* ZrMgTe2 (space group P63/mmc, hexagonal): vdW-DF2 formation enthalpy -0.68 eV/atom
* Sc5As4Se (space group I4/m): DFT (r2SCAN) a-axis lattice constant 8.661 Å, lattice constant c 5.479 Å, ρ 4.876 g cm⁻³, mean nearest-neighbour (NN) spacing 2.705 Å
* W4TaZrHf2Si4 (space group Amm2, orthorhombic): PET-MAD-S 1.6 (machine-learned potential) mean atomic volume 15.7 A^3/atom
* Al2Cu2AgRh3 (space group Pmmm, orthorhombic): LDA (VWN) density of electronic states g(E) within roughly 0.2 eV on either side of the Fermi level 0.366 states/eV per atom
* B2 RuAl (space group Pm-3m), +1.6% biaxial strain in the (110) plane: hybrid DFT (HSE06) density of electronic states g(E) within roughly 0.2 eV on either side of the Fermi level 0.638 states/eV per atom, average vF 6.601 10⁵ m/s, E(ε) − E(0) 9.038 meV per atom, average in-plane stress (tensile positive) 6.556 GPa
* Sn3CoAgAu7 (space group Imm2, orthorhombic): PET-OMat-S (machine-learned potential) formation enthalpy 0.00 eV/atom
* Sn2PbSrO6 (space group I-42m, tetragonal), +3% biaxial strain in the (100) plane, other dimensions held: DFT (r2SCAN) electron effective mass m* 0.40 m0
* VNi7Ge2 (space group I4/mmm): SevenNet-0 (machine-learned potential) mean atomic volume 12.7 A^3/atom
* magnesium thioaluminate (space group R-3m, rhombohedral): DFT (LDA) mean atomic volume 20.0 A^3/atom [measured: MgAl2S4 (Pnma): volume = 19.10 Å³/atom (diffraction)]
* Ag2UO4 (space group Cmmm): DFT (r2SCAN) (remark: without LO-TO splitting) highest-frequency Γ mode without LO–TO splitting 620 cm^-1
* Na2LaSbTe3S (space group Pm): r²SCAN+D3(BJ)+SOC calculated band gap Eg 1.28 eV
* SnTiHfS6 (space group R-3, rhombohedral), R-3 order with 0% unlike pairs: HSE06+D3 ρ 4.486 g cm⁻³, mean nearest-neighbour (NN) spacing 2.486 Å, a-axis lattice constant 6.178 Å, lattice constant c 36.11 Å
* TlK2CsCl4 (space group P2/m, monoclinic): PET-OMat-S (machine-learned potential) bulk modulus 15 GPa
* TiCu2Cl6 (space group R3, rhombohedral): PBEsol+DMFT largest lasting magnetic moment of any d shell in the paramagnetic regime 0.000 Bohr magnetons, highest instantaneous on-site magnetic moment of the d electrons 1.305 Bohr magnetons
* Cd3Zn2S3Te2 (space group I-4m2): DFT-PBEsol calculated band gap Eg 0.55 eV
* CrPd2Ag6 (space group C2/m): MACE-MPA-0 (machine-learned potential) mean atomic volume 17.1 A^3/atom